{"compound": "InAlO3", "space_group": "R3c", "system": "+1.5% biaxial strain in the (0001) plane, other dimensions held", "method": "PBE", "remark": "doubtful", "direction-averaged hole mass mh (harmonic mean) [m0]": 3.256}
{"compound": "AgAlS2", "space_group": "P3m1", "system": "-1% uniaxial strain along [1-100]", "method": "PBEsol", "direction-averaged hole mass mh (harmonic mean) [m0]": 0.730, "E(ε) − E(0) [meV atom⁻¹]": 0.613, "applied uniaxial stress (σ > 0 for tension) [GPa]": -1.111}
{"compound": "AsI3", "space_group": "R-3", "system": "-1% uniaxial strain along [1-100]", "method": "rev-vdW-DF2", "remark": "doubtful", "direction-averaged hole mass mh (harmonic mean) [m0]": 0.841}
{"compound": "SrAl2TiO6", "space_group": "R32, #155", "method": "PBEsol", "direction-averaged hole mass mh (harmonic mean) [m0]": 1.361}
{"compound": "CdZn2Te3", "space_group": "Imm2, #44", "method": "PBE", "direction-averaged hole mass mh (harmonic mean) [m0]": 0.164}
{"compound": "sinoite (disilicon dinitride oxide)", "system": "at 10 GPa", "method": "revPBE+D3", "direction-averaged hole mass mh (harmonic mean) [m0]": 1.512}
{"compound": "ZrSSe", "system": "isolated sheet, +1% biaxial strain in its plane", "method": "optB88-vdW", "direction-averaged hole mass mh (harmonic mean) [m0]": 0.219, "E(ε) − E(0) [meV atom⁻¹]": 2.068, "mean in-plane 2D stress (positive = tensile) [N/m]": 0.834}
{"compound": "GeTe", "system": "sheet", "method": "LDA", "direction-averaged hole mass mh (harmonic mean) [m0]": 0.088, "average in-plane Young's modulus of the sheet [N/m]": 52.24}
{"compound": "Ga4SeS3", "space_group": "P3m1, #156", "system": "+1.5% biaxial strain in the (0001) plane", "method": "PBE", "direction-averaged hole mass mh (harmonic mean) [m0]": 0.309}
{"compound": "Cd4ZnTe5", "space_group": "Imm2, #44", "system": "-4.5% biaxial strain in the (001) plane, other dimensions held", "method": "PBE", "direction-averaged hole mass mh (harmonic mean) [m0]": 0.171, "E(ε) − E(0) [meV atom⁻¹]": 38.77, "mean biaxial stress (tension positive) [GPa]": -4.391}
{"compound": "BaPO3", "space_group": "P21/c, #14", "method": "rSCAN", "direction-averaged hole mass mh (harmonic mean) [m0]": 3.089}
{"compound": "mercurous tellurite", "space_group": "Pma2, #28", "method": "r²SCAN+D3(BJ)", "direction-averaged hole mass mh (harmonic mean) [m0]": 0.795}
{"compound": "WMo3S3Te5", "space_group": "Pm", "system": "+0.8% biaxial strain in the (001) plane", "method": "r2SCAN", "direction-averaged hole mass mh (harmonic mean) [m0]": 1.500}
{"compound": "BiSbSTe2", "space_group": "R3m, #160", "system": "+1.2% biaxial strain in the (0001) plane", "method": "LDA", "direction-averaged hole mass mh (harmonic mean) [m0]": 0.171}
{"compound": "titanium orthosilicate", "space_group": "C2/m, #12", "system": "+1.5% uniaxial strain along [010]", "method": "r2SCAN", "direction-averaged hole mass mh (harmonic mean) [m0]": 1.925, "E(ε) − E(0) [meV atom⁻¹]": 2.064, "applied uniaxial stress (σ > 0 for tension) [GPa]": 4.715}
{"compound": "beta-trisilicon tetranitride", "space_group": "P63/m, #176", "system": "+2.4% uniaxial strain along [1-100], other dimensions held", "method": "PBEsol", "direction-averaged hole mass mh (harmonic mean) [m0]": 1.058, "applied uniaxial stress (σ > 0 for tension) [GPa]": 9.641}
{"compound": "α-gallia", "system": "+1.5% biaxial strain in the (0001) plane", "method": "LDA", "direction-averaged hole mass mh (harmonic mean) [m0]": 1.466}
{"compound": "AlIn3N4", "space_group": "P-43m, #215", "method": "WC", "remark": "doubtful", "direction-averaged hole mass mh (harmonic mean) [m0]": 0.914}
{"compound": "ZnN2H4S", "space_group": "P21", "method": "PBEsol", "remark": "doubtful", "direction-averaged hole mass mh (harmonic mean) [m0]": 0.670}
{"compound": "chalcopyrite AGS", "system": "+2% biaxial strain in the (001) plane", "method": "PBE", "direction-averaged hole mass mh (harmonic mean) [m0]": 0.414, "E(ε) − E(0) [meV atom⁻¹]": 3.123, "mean biaxial stress (tension positive) [GPa]": 1.164}
{"compound": "antimony(III) sulfide", "system": "isolated sheet, on the lattice of Sb2Se3", "method": "PBE", "direction-averaged hole mass mh (harmonic mean) [m0]": 3.700}
{"compound": "tetragonal SrTiO3", "space_group": "I4/mcm", "system": "-3.6% biaxial strain in the (001) plane", "method": "mBJ", "remark": "doubtful", "direction-averaged hole mass mh (harmonic mean) [m0]": 5.715}
{"compound": "Ti2Si3C5", "space_group": "P3m1, #156", "system": "+1% uniaxial strain along [0001]", "method": "PBE", "remark": "doubtful", "direction-averaged hole mass mh (harmonic mean) [m0]": 0.846}
{"compound": "HfSi2O6", "space_group": "C222", "system": "-1.6% biaxial strain in the (100) plane", "method": "PBE", "remark": "doubtful", "direction-averaged hole mass mh (harmonic mean) [m0]": 2.341, "E(ε) − E(0) [meV atom⁻¹]": 4.149}
{"compound": "2H-tungsten(IV) selenide", "method": "PBEsol", "direction-averaged hole mass mh (harmonic mean) [m0]": 0.832, "lab value": "WSe2 (monolayer, P63/mmc): hole mass = 0.45 m_e (monolayer, temperature dependence of Shubnikov-de Haas oscillation amplitude)"}
{"compound": "wurtzite AlN", "space_group": "P63mc", "system": "+2.4% shear strain between [0001] and [11-20]", "method": "PBEsol", "direction-averaged hole mass mh (harmonic mean) [m0]": 0.638, "E(ε) − E(0) [meV atom⁻¹]": 2.038, "σ_shear [GPa]": 2.595}
{"compound": "Sc5Al2N7", "space_group": "R-3m", "method": "PW91", "direction-averaged hole mass mh (harmonic mean) [m0]": 0.424}
{"compound": "KInTe2", "space_group": "I4/mcm, #140", "system": "+4.5% biaxial strain in the (110) plane", "method": "GLLB-SC", "direction-averaged hole mass mh (harmonic mean) [m0]": 0.782}
{"compound": "GeSiO4", "space_group": "P21, #4", "method": "TPSS", "direction-averaged hole mass mh (harmonic mean) [m0]": 2.916}
{"compound": "KLiTa2Se6", "space_group": "R3", "method": "PBEsol", "remark": "doubtful: the gap is so narrow that the bands may be inverted", "direction-averaged hole mass mh (harmonic mean) [m0]": 0.679}
{"compound": "wurtzite GaN", "space_group": "P63mc", "system": "-1% biaxial strain in the (0001) plane", "method": "r2SCAN", "direction-averaged hole mass mh (harmonic mean) [m0]": 0.473, "E(ε) − E(0) [meV atom⁻¹]": 3.266, "mean biaxial stress (tension positive) [GPa]": -4.674, "lab value": "unstrained GaN (hexagonal, P63mc): hole mass = 0.8 m_e (300 K)"}
{"compound": "Na2CsScF6", "space_group": "I4/m", "method": "LDA", "remark": "doubtful", "direction-averaged hole mass mh (harmonic mean) [m0]": 2.758}